First-principles data

zircon-type ScPO4 (I41/amd), +0.5% biaxial strain in the (001) plane by GGA-PBEsol (remark: doubtful) -> electron effective mass m* 4.01 m0
cubic ordered Hf₀.₇₅Ti₀.₂₅N (Pm3̄m, cubic) by SevenNet-l3i5 (machine-learned potential) -> cell volume per atom 11.2 Å³ per atom
Pd2CuIn (P-6m2), at 4 GPa by GGA-PBEsol -> cell volume per atom 15.1 Å³ per atom
trigonal PbSi₂Ge₃ (P3m1, trigonal), (0001)-plane biaxial strain: +2.25% by GGA-PBE -> DOS within ~0.2 eV of E_F 0.129 states/eV per atom, strain energy per atom 8.751 meV atom⁻¹, average in-plane normal stress (+ tensile, − compressive) 2.390 GPa
fluorite-type NiSi₂, +1.5% [001]/[110] shear strain by DFT-LDA (remark: without LO-TO splitting) -> highest optical phonon frequency at Γ 341 cm-1
orthorhombic FeCoNi (Imm2, orthorhombic) by EAM (force field) -> cell volume per atom 11.2 Å³ per atom
FeRu (P4/mmm), +1% uniaxial strain along [100] by r2SCAN+rVV10 (remark: doubtful) -> cell volume per atom 11.8 Å³ per atom
monoclinic ordered Sc₀.₆Ga₀.₄N (C2/m, monoclinic), with the lattice vectors of Sc₃Al₂N₅ by GGA-PBE -> static dielectric constant κ 66.7
cinnabar HgTe, at a pressure of 4 GPa by PW91 (remark: without LO-TO splitting) -> highest optical phonon frequency at Γ 145 cm-1 [expt.: HgTe (zinc blende, F-43m): highest zone-centre phonon = 116 cm⁻¹ (film, 1.5 K, resonant Raman scattering)]
α-quartz SiO₂ (P3₂21, trigonal) by rigid-ion Morse (force field) -> c44 49.42 GPa, ν_H 0.105, isotropic aggregate V_P 5.933 km/s, speed of sound (shear waves, polycrystal) 3.940 km/s, θ_D^el 550.2 K [expt.: C44 = 57.94 GPa (α-quartz, single crystal, 298 K), Poisson's ratio = 0.08 (quartz, isotropic mean value for mineral), longitudinal speed of sound = 6.03 km/s (quartz, mean value for mineral), transverse speed of sound = 4.05 km/s (Voigt-Reuss-Hill average of measured elastic constants), Debye temperature = 602 K (hexagonal, from elastic constants, from elastic data)]
tetragonal NbRuNiSi₂ (I4̄m2, tetragonal) by GGA-PBE -> DOS within ~0.2 eV of E_F 0.567 states/eV per atom, direction-averaged ω_p 3.997 eV, Drude ħω_p (ab-plane component) 3.516 eV, unscreened plasma frequency along c 4.818 eV, ρ_0λ averaged over transport directions 12.04 10⁻¹⁶ Ω m², ab-plane ρ × λ 16.04 10⁻¹⁶ Ω m²
Mg3Sb2 (P-3m1), +0.5% biaxial strain in the (11-20) plane by r2SCAN meta-GGA -> lowest zone-center optical phonon frequency (negative if imaginary) 76.57 cm-1
hexagonal TiCoGe (P6̄2m, hexagonal) by RPBE (remark: doubtful: the average over energy may be far from the value at the Fermi level itself, and can even change the other way) -> DOS within ~0.2 eV of E_F 0.813 states/eV per atom, DOS spin polarization near E_F 10.78 %
Cs3Cu8Se6 (C2/m), -0.5% biaxial strain in the (001) plane by GGA-PBEsol -> cell volume per atom 21.4 Å³ per atom [expt.: unstrained Cs3Cu8Se6 (C2/m): volume = 22.98 Å³/atom (diffraction)]
orthorhombic AuCdIn₈ (C222, orthorhombic) by GGA-PBE -> cell volume per atom 27.2 Å³ per atom
B20 MnSi (P213) by r2SCAN+rVV10 -> DOS within ~0.2 eV of E_F 0.408 states/eV per atom, DOS spin polarization near E_F -1.38 %, largest atomic spin magnetic moment 2.139 μ_B [expt.: ordered moment = 0.4 μB (cubic B20, for Mn, 0 K)]
Al by PET-OMat-S (machine-learned potential) -> VRH shear modulus G 26.87 GPa, Young's modulus (Voigt–Reuss–Hill average) 72.12 GPa, c11 104.8 GPa, c12 61.69 GPa, c44 31.15 GPa [expt.: shear modulus = 27 GPa (291 K), Young's modulus = 70 GPa (fcc), C11 = 108 GPa (fcc, single crystal, 298 K), C12 = 62 GPa (fcc, single crystal, 298 K), C44 = 28.5 GPa (cubic, single crystal, 298 K)]
rhombohedral PbSnS₂ (R3̄m, rhombohedral) by GGA-PBE (remark: without LO-TO splitting) -> highest optical phonon frequency at Γ 220 cm-1
RuMn2Pd (P4/mmm) by PET-OMat-S (machine-learned potential) (remark: doubtful: it relaxed to a cell whose proportions differ from the given one's by over 8%) -> c44 84.94 GPa, highest zone-center phonon frequency of the computed cell 241.8 cm-1
CrB-type YGe by GGA-PBE (remark: doubtful) -> mean carrier speed at the Fermi energy 4.696 10⁵ m/s
rhombohedral BiFe₂AlO₆ (R3, rhombohedral), +1.2% [11̄00]/[0001] shear strain by PBEsol+U -> largest atomic spin magnetic moment 4.277 μ_B
monoclinic Ta₂I (C2/m, monoclinic) by LAK -> DOS within ~0.2 eV of E_F 0.773 states/eV per atom, mean carrier speed at the Fermi energy 4.005 10⁵ m/s
high-temperature tetragonal NbPO₅, relaxed from P4/nmm by rSCAN (remark: doubtful: it includes the strain energy of another functional's geometry) -> total-energy difference E − E_Pnma 3.58 meV atom⁻¹
monoclinic NaLi₃H₈N₄ (C2, monoclinic), at a pressure of 1.5 GPa by GGA-PBE -> cell volume per atom 8.6 Å³ per atom
GaSe, isolated sheet, -0.8% uniaxial strain along the shortest lattice vector by PET-MAD-S 1.6+D3(BJ) (machine-learned potential) -> lowest zone-center optical phonon frequency (negative if imaginary) 53.14 cm-1
rhombohedral MgO₂ (R3̄m, rhombohedral) by HSE06@PBE -> computed minimum direct energy gap 4.573 eV [expt.: MgO2 (Pa-3): optical gap = 4.41 eV (nanostructure, UV-Vis absorption)]
rhombohedral TaC (R3m, rhombohedral) by GGA-PBE -> cell volume per atom 14.1 Å³ per atom [expt.: TaC (Fm-3m): volume = 11.04 Å³/atom (diffraction)]
orthorhombic ZrMoSi₂ (Pmm2, orthorhombic) by r2SCAN meta-GGA -> density ρ 6.134 g/cm^3, nearest-neighbor distance averaged over all atoms 2.624 angstrom, lattice parameter a 3.252 angstrom, lattice constant b 4.069 angstrom, unit cell dimension c 4.979 angstrom, mean bond length between the Zr site and its 12 nearest neighbours 2.933 angstrom
C15 CaPd₂ (Fd3̄m, cubic), at a pressure of 1.5 GPa by GGA-PBE -> cell volume per atom 19.0 Å³ per atom
tetragonal Mn₂PtZn (P4/mmm, tetragonal) by WC -> computed VBM–CBM gap 0.00 eV
tetragonal Mn (I4/mmm, tetragonal) by GGA-PBE -> density ρ 7.922 g/cm^3, nearest-neighbor distance averaged over all atoms 2.514 angstrom, lattice parameter a 2.581 angstrom, unit cell dimension c 3.456 angstrom, mean bond length between the Mn site and its 12 nearest neighbours 2.536 angstrom [expt.: Mn (I-43m): density = 7.3 g/cm³ (near STP); Mn (body-centered tetragonal, I4/mmm): a = 3.023, c = 2.92 Å (film, pseudomorphic on V(001), up to 15 A thick)]
NaScRu2O6 (I-42m) by SevenNet-l3i5 (machine-learned potential) (remark: without LO-TO splitting) -> highest optical phonon frequency at Γ 698 cm-1